wurtzite BN, -0.8% biaxial strain in the (10-10) plane
functional: r2SCAN+D3(BJ)-ATM
volume: 5.8 Å³ per atom
measured: unstrained BN (F-43m): volume 5.91 Å³/atom (diffraction)

Ga2Al2Ni7 [P-6m2]
functional: PET-OMat-S (machine-learned potential)
volume: 12.4 Å³ per atom